Calculated properties

[DFT (r2SCAN)] half-Heusler TiFeSb: atomic volume = 18.0 Å³/atom
[hybrid DFT (HSE06)] La2CuInSe5 (space group Pnma): atomic volume = 24.4 Å³/atom; vs observed: volume 24.26 Å³/atom (295 K, diffraction)
[r2SCAN+rVV10] ZnHf6N3 (space group P21/m): atomic volume = 15.1 Å³/atom
[DFT (r2SCAN)] Sc2Rh (space group I4/mmm): atomic volume = 19.4 Å³/atom